Computed values

* ordered Mo$_{0.25}$W$_{0.75}$Co$_2$ (P$\bar{4}$m2): HSE06 hybrid DFT mean density of states in a window of roughly ±0.4 eV centred on E$_F$ 0.389 states/eV per atom, spin polarisation near the Fermi level 3.24 %, highest spin magnetic moment among all atomic sites 2.112 μB
* A15-type V$_3$Ge: rMS-RPBEl mean density of states in a window of roughly ±0.2 eV centred on E$_F$ 1.461 states/eV per atom
* MgRaSbH (P3m1): DFT (PBEsol) (remark: without LO-TO splitting) maximum zone-center phonon frequency (no LO-TO splitting) 978 cm-1
* InAuS$_2$ (Pna2$_1$): HSE06 hybrid DFT calculated VBM–CBM gap 2.68 eV
* AlMg$_3$Pd$_4$ (Im$\bar{3}$m): AM05 mean density of states in a window of roughly ±0.4 eV centred on E$_F$ 0.366 states/eV per atom
* SiH$_8$ (I$\bar{4}$m2), at 2 GPa: vdW-DF-C09 (remark: doubtful) m$_e$* 0.61 m₀
* HfPtS3Te (P3m1), +1.5% uniaxial strain along [0001]: MN15-L (remark: doubtful) harmonic mean of the directional hole effective masses 2.579 m₀
* LiBC (P6$_3$/mmc): DFT-LDA calculated VBM–CBM gap 0.79 eV
* Al$_4$Ni$_2$CoFeIr$_4$Zr$_4$ (I$\bar{4}$2m), +3% biaxial strain parallel to (001): DFT (PBEsol) calculated VBM–CBM gap 0.00 eV
* Na2Pd3O4 (Immm): TASK calculated E$_g$^dir 0.632 eV
* NbVCrN$_3$ (I4mm): PBEsol+DMFT maximum long-time d-shell magnetic moment in the paramagnetic phase 2.223 μB, instantaneous d-shell moment (maximum over sites) 2.651 μB
* Sb$_2$Se$_2$Te (R$\bar{3}$m), +1% strain applied along the [11$\bar{2}$0] axis: HSE06+D3 calculated E$_g$^dir 0.858 eV, total energy per atom referenced to zero strain 0.551 meV/atom, uniaxial stress (tension positive) 0.623 GPa
* ordered Rb$_{0.5}$K$_{0.5}$C (Pmmn): PET-OMAD-S (machine-learned potential) average volume per atom 25.4 Å³/atom
* Al$_2$Ni$_3$PdHf$_2$ (P3m1): MACE-MPA-0 (machine-learned potential) softest optical mode frequency at q = 0 (negative if unstable) 82.08 cm-1
* Cu$_3$CoMg$_4$ (P4/mmm): DFT (PBEsol) mean density of states in a window of roughly ±0.2 eV centred on E$_F$ 0.450 states/eV per atom, spin polarisation near the Fermi level -19.63 %, isotropic shear modulus μ (Hill approximation) 41.68 GPa, polycrystalline Young's modulus (Hill) 106.6 GPa, second-order elastic constant C$_{11}$ 161.8 GPa, second-order elastic constant C$_{12}$ 12.97 GPa
* MoSe2 (P-3m1): rev-vdW-DF2 ΔH$_f$ -0.46 eV atom⁻¹ [experiment: MoSe2 (P63/mmc): formation enthalpy -234.2 kJ/mol (powder, 298.15 K, fluorine-combustion calorimetry)]
* Cr3Co (Cmcm): DFT (PBEsol) (remark: doubtful) ΔH$_f$ 0.10 eV atom⁻¹
* Sn$_3$Sr$_4$O$_{10}$ (I4/mmm): MACE-MPA-0 (machine-learned potential) average volume per atom 14.5 Å³/atom
* bcc Ar, at 6 GPa: HSE06+BSE electron–hole binding energy of the lowest direct excitonic state 1.433 eV, optical gap (lowest bright exciton) 9.609 eV, 589 nm refractive index with excitonic contributions included 1.584 [experiment: Ar (solid, Fm-3m): exciton binding energy 2.36 eV (depends on the exciton model applied); Ar (solid, Fm-3m) at ambient pressure: refractive index 1.29 (at 488 nm, 60 K)]
* Al$_2$AuCuSe$_4$ (I$\bar{4}$): HSEsol calculated E$_g$^dir 1.672 eV
* RbScTe2 (P63/mmc): r2SCAN meta-GGA harmonic mean of the directional hole effective masses 0.368 m₀, isotropic shear modulus μ (Hill approximation) 19.35 GPa, polycrystalline Young's modulus (Hill) 48.39 GPa, second-order elastic constant C$_{11}$ 57.17 GPa, second-order elastic constant C$_{12}$ 20.62 GPa
* AgH2OCl (Pmma), +1% biaxial strain in the (001) plane: DFT (PBEsol) (remark: doubtful) harmonic mean of the directional hole effective masses 0.959 m₀
* CoPt4Ni3 (I4/mmm), at 1.5 GPa: EAM (force field) average volume per atom 12.6 Å³/atom
* ScTeCl (Pmmn): r2SCAN+D3(BJ) (remark: doubtful) harmonic mean of the directional hole effective masses 0.349 m₀